{"formula": "TiMoS4", "sg": "P-1", "xc": "r2SCAN+rVV10", "atomic volume [Å3/atom]": 18.4}
{"formula": "ordered Ta0.5Nb0.5", "sg": "Pm-3m", "xc": "PET-OMAD-S (machine-learned potential)", "Hill shear modulus [GPa]": 20.14, "E_Hill [GPa]": 57.98, "enthalpy of mixing ΔH_mix with respect to pure Im-3m niobium and Im-3m tantalum [meV/atom]": 2.624}
{"formula": "HgZnSSe", "sg": "R3m", "case": "(11-20) facet, 4.1 Å thick film", "xc": "PBEsol", "mean nearest-neighbour (NN) spacing [angstrom]": 2.338, "extent of the slab's atomic coordinates along the surface normal [angstrom]": 2.473, "minimum nearest-neighbour distance [angstrom]": 2.263}
{"formula": "ZrSe3", "case": "two-dimensional crystal", "xc": "PBE", "ionization potential [eV]": 5.36}
{"formula": "ordered Hf0.5Zr0.5O2", "sg": "P-4m2", "case": "O-site N (N_O) (10-fold site), N doping level: 6.25%", "xc": "LDA", "total spin magnetic moment of the cell [μ_B]": 1, "highest spin magnetic moment among all atomic sites [μ_B]": 0.403}
{"formula": "Si2CN4", "sg": "Aea2", "case": "(100) surface, 5.5 Å film", "xc": "PBE", "theoretical direct band gap [eV]": 3.627}
{"formula": "In", "case": "film, in (110) orientation,, ≈15-Å-thick layer", "xc": "PBE", "work function [eV]": 3.85}
{"formula": "YAl3N4", "sg": "Cm", "case": "(010) facet, 6.6 Å thick film", "xc": "PBE", "ionization potential [eV]": 4.40}
{"formula": "ordered CdS0.75Se0.25", "sg": "P3m1", "case": "Se-site P (P_Se), P doping level: 25%", "xc": "r2SCAN", "remark": "doubtful: the moment doesn't fit the electron count, so bands are partly filled on this k-mesh", "total spin magnetic moment of the cell [μ_B]": 0.778, "highest spin magnetic moment among all atomic sites [μ_B]": 0.240}
{"formula": "ScAl3O6", "sg": "R3", "case": "O-site N (N_O) (site 2 of 2), N doping level: 8.33%", "xc": "PBEsol", "theoretical largest energy gap near the Fermi level [eV]": 3.544, "theoretical gap between the highest occupied and lowest unoccupied levels [eV]": 0.464}
{"formula": "BaTeS2", "sg": "P-421m", "case": "(100) surface, 10.8 Å film", "xc": "PBE", "E_vac − E_CBM [eV]": 4.02}
{"formula": "TiRuO4", "sg": "P-421m", "xc": "revTPSS", "density of states within about 0.4 eV of the Fermi energy [states/eV per atom]": 0.503}
{"formula": "Ti2HfCN2", "sg": "P3m1", "case": "neutral N vacancy (V_N) (next to 3 Hf and 3 Ti), 24-atom supercell, elemental reference states", "xc": "PW91", "remark": "doubtful: it includes the strain energy of another functional's geometry", "formation enthalpy [eV]": 3.32}
{"formula": "S-MgCuAl2", "case": "Mg-site Cd (Cd_Mg), substitution level 1/12", "xc": "PET-OMat-S (machine-learned potential)", "ΔE_sub [eV]": 0.62}
{"formula": "Li2TaVO6", "sg": "R3", "xc": "PBE0", "theoretical E_gap [eV]": 4.52}
{"formula": "gamma-Si3N4", "xc": "SevenNet-0 (machine-learned potential)", "atomic volume [Å3/atom]": 8.4, "experiment": "Si3N4 (P63/m): volume = 10.39 Å³/atom (150 K, diffraction)"}
{"formula": "ZnSnO3", "sg": "C2/m", "case": "(100) facet, 10.4 Å thick film", "xc": "MS2", "remark": "doubtful: it includes the strain energy of another functional's geometry", "surface formation energy [J/m²]": 0.91}
{"formula": "ordered InBr0.5I0.5", "sg": "Amm2", "case": "(010) facet, 4.6 Å thick film", "xc": "LDA", "surface formation energy [J/m²]": 0.20}
{"formula": "GeO2", "sg": "P43212", "case": "(001) facet, 9.1 Å thick film", "xc": "PBE", "ionization potential [eV]": 8.08}
{"formula": "NaInF4", "sg": "R-3m", "case": "In-site Cd (Cd_In), substitution level 1/4", "xc": "LDA", "remark": "doubtful: a missing or small moment may come from starting with too little spin, or none", "total spin magnetic moment of the cell [μ_B]": 0.000, "highest spin magnetic moment among all atomic sites [μ_B]": 0.000}
{"formula": "BaZnOS", "sg": "Cmcm", "case": "Ba-site La (La_Ba), substitution level 1/8", "xc": "PBEsol", "ΔE_sub [eV]": 0.56}
{"formula": "ordered SnS0.5Se1.5", "sg": "Cm", "case": "two-dimensional crystal, 1-layer-thick film", "xc": "HSE06@PBE", "remark": "doubtful", "E_vac − E_CBM [eV]": 4.98}
{"formula": "LuAuSn", "case": "film, in (110) orientation,, thickness ≈ 7 Å, Hg substituted for the outermost Au", "xc": "r2SCAN", "density of states within about 0.2 eV of the Fermi energy [states/eV per atom]": 0.503}
{"formula": "zinc blende InSb", "case": "In-site Hg (Hg_In), Hg doping level: 25%", "xc": "PBEsol", "cell parameter a [angstrom]": 6.487, "average bond length at the dopant site (4 nearest neighbors) [angstrom]": 2.774, "ΔV_atom/V_atom [%]": -1.584}